DFT results

At the DFT (PBE) level, Ag3Pt (space group Pm-3m) (+0.75% biaxial strain parallel to (001)) shows a density of states within about 0.2 eV of the Fermi level of 0.285 states/eV per atom and a mean Fermi velocity of 8.512 10⁵ m/s.
According to DFT-LDA, face-centered cubic tungsten has a density of states within about 0.2 eV of the Fermi level of 1.306 states/eV per atom.
At the DFT (PBE) level, Pb2FeTaO6 (lead iron tantalate) (space group Pmm2) (remark: not the ground state) shows a density of states within about 0.2 eV of the Fermi level of 0.200 states/eV per atom, a spin polarisation near the Fermi level of -62.21 % and a largest spin moment on one atom of 3.920 μB. Experiment gives Pb2FeTaO6 (alloy, R3m) an ordered moment of 3.08 μB (for Fe, 10 K, neutron powder diffraction).
According to DFT (PBE), HfTiV2Si4 (space group Pm) ([100], [010] shear strain component = +3%) has a density of states within about 0.2 eV of the Fermi level of 0.626 states/eV per atom.
According to DFT (PBEsol), InGa3N2As2 (space group Pm) (+1% [010] uniaxial strain) has a density of states within about 0.2 eV of the Fermi level of 0.127 states/eV per atom.
At the revPBE level, Cd2SSe (space group P4/mmm) (remark: doubtful) shows a density of states within about 0.2 eV of the Fermi level of 0.081 states/eV per atom.
At the r2SCAN meta-GGA level, TiMoSe2S2 (space group P-6m2) (-3% biaxial strain in the (0001) plane) shows a density of states within about 0.2 eV of the Fermi level of 0.212 states/eV per atom.
At the DFT (PBEsol) level, delta′-NbN (space group P63/mmc) shows a density of states within about 0.2 eV of the Fermi level of 0.208 states/eV per atom and a mean Fermi velocity of 4.517 10⁵ m/s.
At the DFT (PBEsol) level, V3MoO6 (space group R3) (remark: doubtful) shows a density of states within about 0.2 eV of the Fermi level of 0.304 states/eV per atom and a spin polarisation near the Fermi level of 37.98 %.
At the SCAN level, GeSi2C2Sn (space group Cm) (+0.5% [010] uniaxial strain) shows a density of states within about 0.2 eV of the Fermi level of 0.043 states/eV per atom.
At the DFT (PBEsol) level, InAuSb2 (space group P3m1) shows a density of states within about 0.2 eV of the Fermi level of 0.535 states/eV per atom and a mean Fermi velocity of 6.478 10⁵ m/s.
At the DFT (PBEsol) level, ZrMoTe8 (space group P422) shows a density of states within about 0.2 eV of the Fermi level of 0.285 states/eV per atom.